MnNaRbF<sub>5</sub> (Pmmm, orthorhombic) / GGA-PBEsol / DOS within ~0.2 eV of E<sub>F</sub> 0.314 states/eV per atom / electron spin polarization in an energy window around E<sub>F</sub> 100 % / maximum atom-resolved spin moment 3.645 μ_B
Ge<sub>5</sub>Si<sub>4</sub>C<sub>3</sub> (Pm, monoclinic) / r2SCAN meta-GGA / lattice constant a 6.259 Å / unit cell dimension b 3.569 Å / c-axis length 8.769 Å / crystal density 4.337 g/cm^3 / mean nearest-neighbor separation 1.992 Å / lattice angle β of the conventional cell 90.03 degrees
AgNi<sub>3</sub>Al<sub>4</sub> (P-4m2, tetragonal) / r2SCAN meta-GGA / V/N 13.2 Å³/atom
ZnZr<sub>5</sub> (P4/mmm, tetragonal) / DFT-LDA (remark: doubtful: it includes the strain energy of another functional's geometry) / formation energy per atom -0.08 eV per atom
YLu5Ru4Ni2 (I4/mmm) / r2SCAN meta-GGA / V/N 18.2 Å³/atom
CsB<sub>3</sub>S<sub>5</sub> (P1, triclinic), under uniaxial strain of -1.5% in the [100] direction / optB88-vdW / electron effective mass 1.16 m_e
MgNi4Ga3 (R-3m) / r2SCAN meta-GGA / lattice constant a 4.105 Å / c-axis length 20.13 Å / crystal density 7.940 g/cm^3 / mean nearest-neighbor separation 2.450 Å
Ga4Al3InAs6Bi2 (Cm) / HSE06 hybrid DFT / computed bandgap energy 0.50 eV
chalcopyrite-type zinc silicon phosphide / N12 / computed bandgap energy 1.49 eV [measured: band gap = 2.14 eV (124 K, pseudodirect or indirect, weak, E perpendicular to c, possibly defect-related, absorption)]
Ag<sub>3</sub>CeSb<sub>2</sub> (P-3m1, trigonal) / GGA-PBEsol / crystal density 8.862 g/cm^3 / mean nearest-neighbor separation 2.854 Å / lattice constant a 4.602 Å / c-axis length 7.224 Å / mean distance d<sub>avg</sub> of the 6 nearest atoms from the Ce site 3.156 Å
ScAl2N3 (Amm2) / MACE-MPA-0 (machine-learned potential) / formation energy per atom -1.41 eV per atom
Ni12In3Sn (P4/mmm) / SevenNet-l3i5 (machine-learned potential) / lowest zone-center optical phonon frequency (negative if imaginary) 59.71 cm-1
cesium hexachlorostannate (Cs<sub>2</sub>SnCl<sub>6</sub>) (I4/mmm, tetragonal), initial space group P4/mnc / r2SCAN meta-GGA / V/N 31.8 Å³/atom [measured: Cs2SnCl6 (Fm-3m): volume = 30.77 Å³/atom (diffraction)]
V<sub>2</sub>NbHfN<sub>4</sub> (P4/mmm, tetragonal) / HLE17 / DOS within ~0.2 eV of E<sub>F</sub> 0.569 states/eV per atom / electron spin polarization in an energy window around E<sub>F</sub> 60.88 % / maximum atom-resolved spin moment 2.289 μ_B
Pd10Au2SeS (I4/mmm) / HSE06 hybrid DFT / DOS within ~0.4 eV of E<sub>F</sub> 0.403 states/eV per atom
SnNbTiHf (P4mm, tetragonal), biaxial ε<sub>∥</sub> = -0.8%, (001) plane / r2SCAN meta-GGA / ε<sub>⊥</sub> (normal to the (001) plane) 0.770 %